## triclinic K<sub>3</sub>NaAg<sub>2</sub>SbBi (P1)
r2SCAN results
m<sub>h</sub>* (harmonic average over directions): 1.068 m_e
relative energy vs. the Pm ordering with 48% heteroatomic pairs: 0.886 meV per atom

## trigonal carbon disulphide (CS<sub>2</sub>) (P-3m1)
rev-vdW-DF2 results
mean atomic volume: 14.1 Å^3/atom

## tetragonal GaLa<sub>2</sub>O<sub>2</sub> (I4/mmm)
LDA results
ΔE<sub>f</sub>: -2.53 eV atom⁻¹

## monoclinic PbSr<sub>2</sub>B<sub>3</sub>P<sub>3</sub>O<sub>15</sub> (C2), +3% uniaxial strain along [100], other dimensions held
PBEsol results
remark: doubtful
m<sub>h</sub>* (harmonic average over directions): 1.626 m_e

## orthorhombic WTa<sub>3</sub> (Immm), +1.8% shear strain between [100] and [010]
r2SCAN results
density of states N(E) averaged over approximately E<sub>F</sub> ± 0.2 eV: 0.884 states/eV per atom
⟨v<sub>F</sub>⟩: 5.130 10⁵ m/s
energy relative to the unstrained structure: 1.062 meV per atom
stress in shear: 1.077 GPa

## monoclinic Rh<sub>4</sub>TiHf<sub>3</sub>As<sub>4</sub> (Pm)
r2SCAN results
mass per unit volume: 11.28 g cm⁻³
mean nearest-neighbour distance: 2.547 Å
cell length a: 6.527 Å
b: 3.879 Å
lattice parameter c: 7.530 Å
∠(a, c) of the conventional cell: 90.20 deg

## rhombohedral Ru<sub>3</sub>TaO<sub>8</sub> (R-3)
SevenNet-0 (machine-learned potential) results
bulk modulus: 250 GPa

## orthorhombic PtCr (Pmma), on the lattice of VPt
PBEsol results
density of states N(E) averaged over approximately E<sub>F</sub> ± 0.2 eV: 1.027 states/eV per atom
⟨v<sub>F</sub>⟩: 2.579 10⁵ m/s
Hill-averaged shear modulus G<sub>H</sub>: 122.8 GPa
VRH Young's modulus: 311.3 GPa
Poisson's ratio (Voigt–Reuss–Hill average): 0.267
longitudinal sound velocity v<sub>l</sub> (polycrystalline): 5.094 km s⁻¹

## orthorhombic Zn<sub>4</sub>S<sub>2</sub>SeTe (Ama2)
PET-OMAD-S (machine-learned potential) results
ΔE<sub>f</sub>: -0.64 eV atom⁻¹

## tetragonal sulphur (S) (I4/mmm)
rev-vdW-DF2 results
elastic constant C<sub>13</sub>: 3.85 GPa
elastic constant C<sub>33</sub>: 44.95 GPa
elastic constant C<sub>44</sub>: 9.53 GPa
Poisson's ratio (Voigt–Reuss–Hill average): 0.294
experiment: S (amorphous, glassy): Poisson's ratio = 0.379 (273 K)

## Y2Hg2In (P4/mbm)
WC results
remark: doubtful: it includes the strain energy of another functional's geometry
ΔE<sub>f</sub>: -0.57 eV atom⁻¹

## TiS2 (P63/mmc)
r²SCAN+rVV10 results
density of states N(E) averaged over approximately E<sub>F</sub> ± 0.2 eV: 0.235 states/eV per atom

## triclinic C<sub>40</sub>H<sub>60</sub>N<sub>2</sub>O<sub>6</sub> (P-1), at 2 GPa
HSE06+D3(BJ) results
calculated bandgap energy: 1.67 eV
experiment: C40H60N2O6 (P-1): optical gap = 1.91 eV (film, optical absorption)

## BaFeS2O8 (P-3m1)
r2SCAN results
maximum spin magnetic moment on a single atom: 3.595 μB

## tetragonal Mo<sub>2</sub>PbCaO<sub>8</sub> (I-4)
SevenNet-l3i5 (machine-learned potential) results
lowest Γ-point phonon frequency excluding acoustic modes (imaginary reported as negative): 70.94 cm-1

## tetragonal AlFeGe (P4<sub>2</sub>/mmc)
r2SCAN results
ΔE<sub>f</sub>: 0.02 eV atom⁻¹

## 1T-vanadium(IV) telluride, spins ferromagnetic
LDA results
remark: doubtful
mean atomic volume: 22.6 Å^3/atom
experiment: VTe2 (C2/m): volume = 24.47 Å³/atom (diffraction)

## hexagonal boron nitride, -2.4% uniaxial strain along [1-100]
LDA results
effective mass of electrons: 0.50 m_e

## DyFe3B2 (P6/mmm), +2.25% shear strain between [11-20] and [0001]
PET-OMat-S (machine-learned potential) results
energy relative to the unstrained structure: 2.125 meV per atom
stress in shear: 2.697 GPa

## rhombohedral Al<sub>4</sub>InN<sub>2</sub>As<sub>3</sub> (R3m)
revTPSS results
density of states N(E) averaged over approximately E<sub>F</sub> ± 0.2 eV: 0.097 states/eV per atom

## rhombohedral NbTaCN (R-3m), +1.2% uniaxial strain along [0001]
PBEsol results
calculated bandgap energy: 0.00 eV

## rhombohedral Sr<sub>2</sub>NaKCl<sub>6</sub> (R3), -1.6% biaxial strain in the (10-10) plane
HSE06 results
remark: doubtful
m<sub>h</sub>* (harmonic average over directions): 1.603 m_e

## tetragonal Pd<sub>5</sub>MnSi (P4/mmm)
MACE-MPA-0 (machine-learned potential) results
remark: without LO-TO splitting
highest optical phonon frequency at Γ: 338 cm-1

## trigonal CaBa<sub>2</sub>S<sub>3</sub> (P-3m1)
r2SCAN results
elastic constant C<sub>33</sub>: 83.07 GPa
elastic constant C<sub>44</sub>: 37.19 GPa
Poisson's ratio (Voigt–Reuss–Hill average): 0.254
longitudinal sound velocity v<sub>l</sub> (polycrystalline): 4.764 km s⁻¹
polycrystalline transverse sound velocity: 2.735 km s⁻¹
Debye temperature from elastic constants: 292.4 K

## MnPtTe (R3m)
PBEsol results
mass per unit volume: 10.33 g cm⁻³
mean nearest-neighbour distance: 2.691 Å
cell length a: 4.409 Å
lattice parameter c: 10.81 Å
mean Pt-site bond distance (CN = 8): 2.701 Å

## orthorhombic ZnMgPb<sub>2</sub>Se<sub>4</sub> (Pmmm)
r2SCAN results
ΔE<sub>f</sub>: -0.66 eV atom⁻¹

## AgSbGa<sub>2</sub>S<sub>5</sub>, atomically thin sheet, -1% biaxial strain in its plane
r2SCAN results
mean nearest-neighbour distance: 2.385 Å
thickness d from the bottommost to the topmost atom: 12.80 Å
shortest Sb nearest-neighbour distance: 2.699 Å
distance from antimony to the furthest atom in its first coordination sphere: 2.815 Å

## BaRhO6Br (P312)
MACE-MPA-0 (machine-learned potential) results
lowest Γ-point phonon frequency excluding acoustic modes (imaginary reported as negative): -114.7 cm-1

## trigonal NbTaHfN<sub>3</sub> (P3m1), on the lattice of VTaNbN3
LDA results
density of states N(E) averaged over approximately E<sub>F</sub> ± 0.2 eV: 0.351 states/eV per atom

## rhombohedral potassium lutetium sulfide (KLuS<sub>2</sub>) (R-3m)
PBEsol results
elastic constant C<sub>13</sub>: 26.28 GPa
elastic constant C<sub>33</sub>: 85.02 GPa
elastic constant C<sub>44</sub>: 30.81 GPa
Poisson's ratio (Voigt–Reuss–Hill average): 0.230
longitudinal sound velocity v<sub>l</sub> (polycrystalline): 4.373 km s⁻¹
polycrystalline transverse sound velocity: 2.590 km s⁻¹

## CrCo7 (P4/mmm), -1.5% biaxial strain in the (001) plane
MACE-MPA-0 (machine-learned potential) results
mean atomic volume: 10.7 Å^3/atom

## tetragonal PdWTa<sub>6</sub> (I4/mmm)
r2SCAN results
bulk modulus: 222 GPa